DFT results

[LC-ωPBE] Cr1 O8 Rb1 Te2 (#147): magnetic moment = 0.25 μB per atom
[PBEsol+SOC] Ga3 Np1 (#123), +2.25% uniaxial strain along [110] (remark: not the ground state): magnetic moment = 0.00 μB per atom
[BLYP] C1 Cr1 N2 Ti2 (#42), at 8 GPa: magnetic moment = 0.00 μB per atom
[SCAN+rVV10] Fe2 P1 (#140): magnetic moment = 1.01 μB per atom; vs measured: Fe2 P1 (P-62m): saturation moment per atom 0.98 μB (single crystal, 4.2 K, magnetization along the principal axes)
[PBEsol+SOC] Co1 Ni1 (#221): magnetic moment = 1.16 μB per atom; vs measured: Co1 Ni1 (Fm-3m): saturation moment per atom 1.2 μB (extrapolated to 0 K and infinite field, magnetic induction)
[hybrid DFT (HSE06)] Nb3 Pb2 Ti3 (#155): magnetic moment = 0.43 μB per atom
[hybrid DFT (HSE06)] Co1 Fe6 Ni1 (#65), +6.75% shear strain between [010] and [100]: magnetic moment = 2.52 μB per atom
[vdW-DF-cx] Au2 Co3 Mn2 N1 Ni1 (#42), -2.25% biaxial strain in the (001) plane: magnetic moment = 1.13 μB per atom
[rev-vdW-DF2+SOC] Mo3 S8 V1 (#187): magnetic moment = 0.06 μB per atom
[DFT-PBEsol] Bi4 Cr1 Te7 (#12), +1.6% biaxial strain in the (010) plane, other dimensions held: magnetic moment = 0.33 μB per atom
[hybrid DFT (HSE06)] MnIrCoAl (P4/nmm): magnetic moment = 1.30 μB per atom
[PBEsol+SOC] Pr1 Rh1 Si1 (#129): magnetic moment = 0.75 μB per atom
[DFT (r2SCAN)] F6 In1 V1 Zn1 (#149), spins alternating (10-10) planes: magnetic moment = 0.00 μB per atom
[r²SCAN+SOC] Cu1 Ru1 W1 (#107), on the lattice of NbRuCu: magnetic moment = 0.24 μB per atom
[DFT (r2SCAN)] KMnF3 (I4/mcm), -3% uniaxial strain along [001] (remark: not the ground state): magnetic moment = 1.00 μB per atom
[PBEsol0] Ag1 F6 Ru1 (#148): magnetic moment = 0.38 μB per atom
[DFT (r2SCAN)] Fe1 Pd3 Pt4 (#123), on the lattice of Mn3FePt4: magnetic moment = 0.56 μB per atom
[DFT (LDA)] C4 Co1 Fe1 Mn2 (#82), -3.6% uniaxial strain along [001]: magnetic moment = 0.12 μB per atom
[SCAN] B8 Cr1 Mn1 (#10): magnetic moment = 0.08 μB per atom
[hybrid DFT (HSE06)] Cu1 F8 Mg2 (#12): magnetic moment = 0.09 μB per atom
[vdW-DF-C09] Ca1 Cl6 Cu1 (#148) (remark: doubtful: the run may have ended in a false, metastable or unconverged electronic or spin state): magnetic moment = 0.00 μB per atom
[DFT (r2SCAN)] Ca2FeN2 (C2/m) (remark: not the ground state): magnetic moment = 0.41 μB per atom
[MGGAC] PuIr3B2 (P6/mmm), +0.8% biaxial strain in the (0001) plane: magnetic moment = 0.87 μB per atom
[DFT-PBEsol] MnPt2Co3 (C2/m): magnetic moment = 1.39 μB per atom
[AM05] O6 Ru1 Sr3 (#148): magnetic moment = 0.20 μB per atom
[DFT (r2SCAN)] Hf1 K2 O6 Ru1 (#225): magnetic moment = 0.20 μB per atom
[rev-vdW-DF2] Hf1 Pt2 Se8 V1 (#10), spins ferromagnetic: magnetic moment = 0.09 μB per atom
[PBEsol+SOC] Np1 P1 (#194): magnetic moment = 1.62 μB per atom
[DFT (r2SCAN)] Fe4 Mn1 V5 (#123) (remark: doubtful): magnetic moment = 0.34 μB per atom
[vdW-DF] Cl2 Fe1 N3 S1 Se1 (#2): magnetic moment = 0.38 μB per atom
[r²SCAN+rVV10] alpha-Fe₂O₃ (#167), at 2.5 GPa (remark: doubtful: the run may have ended in a false, metastable or unconverged electronic or spin state): magnetic moment = 1.15 μB per atom; vs measured: Fe2O3 (α (hematite), R-3c) at ambient pressure: saturation moment per atom 0.002 μB (in a saturating field, along perpendicular to [111], weak ferromagnetic moment of canted antiferromagnet)
[HISS] As5 Ce1 (#11), at 4.5 GPa: magnetic moment = 0.17 μB per atom